Calculated properties

compound; symmetry; system; functional; remark; result; measured
Cu2LaAsP; I4mm, No. 107; lattice fixed to that of LaRu2AsP; rev-vdW-DF2; -; electronic DOS in a window of about ±0.2 eV centered on the Fermi energy 0.357 states/eV per atom; -
AlBP2; R3m, No. 160; uniaxially strained by +1% along [0001]; r²SCAN; -; "lowest zone-centre optic mode frequency (negative when imaginary) 148.1 cm⁻¹; lattice thermal conductivity at 300 K, averaged over x, y and z 61.46 W/(m K); lattice contribution to the thermal conductivity normal to the c axis at 300 K 60.32 W/(m K); lattice contribution to the c-axis thermal conductivity at 300 K 63.74 W/(m K); direction-averaged lattice contribution to the thermal conductivity at 300 K with every element isotopically pure 62.39 W/(m K)"; -
GaSc7N8; P4/mmm, No. 123; -; HSE06; -; computed energy band gap 1.0 eV; -
Sr2PtSe; P4/mmm; -; HSE06; doubtful; hole eff. mass (directional harmonic avg.) 0.329 m_0; -
Pb2BeMgP4; I-4, No. 82; -; WC; -; computed energy band gap 0.2 eV; -
Ge3Ga3Sb3SeS2; P31m; -; rVV10; -; ΔE_f -0.3 eV/atom; -
Ti2HfScC4; P2/m, No. 10; -; r²SCAN; -; electronic DOS in a window of about ±0.2 eV centered on the Fermi energy 0.274 states/eV per atom; -
CsI3; R-3m, No. 166; -; HSE06; -; computed minimum direct band gap 2.913 eV; CsI3 (Pnma): band gap = 1.79 eV (single crystal)
Zn6TaSc2; P6/mmm, No. 191; -; PBEsol; -; ΔE_f -0.2 eV/atom; -
ZrTiTe4; P2/m; -2% uniaxial strain along [001]; rVV10; -; mean atomic volume 29 A^3/atom; -
ZnBaGe; P6_3/mmc, No. 194; +0.8% biaxial strain parallel to (0001); HSE06; -; "electronic DOS in a window of about ±0.2 eV centered on the Fermi energy 0.100 states/eV per atom; E(ε) − E(0) 1.061 meV atom⁻¹; half-trace of the in-plane stress tensor (compression negative) 0.814 GPa"; -
Hg2ZnMgS4; Cm, No. 8; -; SevenNet-l3i5 (machine-learned potential); without LO-TO splitting; highest-frequency Γ mode without LO–TO splitting 316 cm⁻¹; -
MgCaSeS; Amm2, No. 38; -; HSE06; -; average distance between Se and its 5 nearest neighbours 2.767 Å; -
Zr3Mg; P-6m2, No. 187; -; HISS+SOC; -; computed energy band gap 0.0 eV; -
SnSi3; Fmm2, No. 42; -; GFN1-xTB (tight binding); -; mean atomic volume 25 A^3/atom; -
Rb4SeTe; R-3m, No. 166; -1.2% biaxial strain parallel to (11-20); PBEsol; -; computed minimum direct band gap 1.917 eV; -
Mo4ZrTa; F-43m, No. 216; -; HSE06; -; computed energy band gap 0.0 eV; -
TlBiF6; R-3, No. 148; (10-10) plane strained biaxially by +2.4%, remaining dimensions unchanged; PBEsol; -; "average nearest-neighbor distance 2.186 Å; shortest Tl nearest-neighbour distance 2.171 Å; maximum distance from Tl to its first-shell neighbors 2.183 Å"; -
MnK2Cl5Br; I4mm, No. 107; -; optB88-vdW; doubtful: it includes the strain energy of another functional's geometry; ΔE_f -1.6 eV/atom; -
Hf4ScN4; I4/m, No. 87; -; PET-OMat-S (machine-learned potential); -; mean atomic volume 13 A^3/atom; -
anticotunnite Na2S; -; -; BEEF-vdW; -; mean atomic volume 22 A^3/atom; Na2S (Fm-3m): volume = 23.39 Å³/atom (diffraction)
BaLi2HfSe3S; Cm; -; PBEsol; -; "hole eff. mass (directional harmonic avg.) 0.773 m_0; G_VRH 13.35 GPa; VRH-averaged elastic modulus E 35.53 GPa; polycrystalline Poisson's ratio ν (Hill average) 0.331; isotropic aggregate V_P 3.283 km/s"; -
Co4FeZr; F-43m, No. 216; -; PBEsol; -; ΔE_f -0.2 eV/atom; -
Al2RuTi; F-43m, No. 216; -; r²SCAN; -; "elastic tensor component C44 125.4 GPa; polycrystalline Poisson's ratio ν (Hill average) 0.340"; -
Ga5Sb3Te3; Pmm2; -; optB88-vdW; doubtful: it includes the strain energy of another functional's geometry; ΔE_f -0.2 eV/atom; -
GaIn3; Pm-3m, No. 221; lattice fixed to that of In3Sn; r²SCAN; doubtful; "electronic DOS in a window of about ±0.2 eV centered on the Fermi energy 0.542 states/eV per atom; mean magnitude of the group velocity on the Fermi surface 10.07 10⁵ m/s"; -
CsK3AuCl3; Pm-3m; -1.5% biaxial strain in the (111) plane; HISS+SOC; -; computed minimum direct band gap 4.524 eV; -
half-Heusler ZnLiAs; -; at a pressure of 6 GPa; B1WC; -; computed energy band gap 1.6 eV; ZnLiAs (F-43m) at ambient pressure: band gap = 1.51 eV
VIrCo; P63/mmc; -; SG4; -; "electronic DOS in a window of about ±0.2 eV centered on the Fermi energy 0.713 states/eV per atom; G_VRH 160.6 GPa; VRH-averaged elastic modulus E 410.0 GPa; elastic tensor component C11 541.7 GPa; elastic tensor component C12 219.0 GPa; elastic tensor component C13 158.8 GPa"; -
AuBS2; I-42d, No. 122; -; HSE06; -; computed energy band gap 2.5 eV; -
Al6PAs5; P-4m2, No. 115; at a pressure of 2 GPa; GW (G0W0@r2SCAN); -; computed minimum direct band gap 2.205 eV; -
BaIn2; P63/mmc; -; TM; -; computed energy band gap 0.0 eV; -